First-principles data

We ran r2SCAN+U on NiGaCrO4 (nickel gallium chromium oxide) [#91] and found that its bulk modulus B is 214 GPa.
We ran r2SCAN+D4 on Bi3TeS2 [#164] and found that its atomic volume is 30.1 Å3/atom.
When ScSe2S [#63] is calculated with r2SCAN+rVV10, the bulk modulus B is 62 GPa.
We ran HSE06 on CaAsP2 [#2] and found that its formation energy from the elements is -0.67 eV per atom.
When Mg7WBe8Si16P32 [#82] is calculated with HSE06, the computed band gap is 0.84 eV.
When MgHf(SO4)3 [R3c] is calculated with a hybrid's calculation of manganese's light (HSE06 ΔSCF on r2SCAN+U's structure, scaled to measurement), the Mn²⁺ emission energy is 2.174 eV.
When PbBi2Nb2O9 (lead bismuth niobium oxide) [#36] is calculated with HSE06, the net magnetic moment μ is 0.00 μB/atom.
When LaIn3S6 (lanthanum indium sulfide) [#11] is calculated with an optimally tuned hybrid with spin-orbit coupling, the computed band gap is 2.16 eV.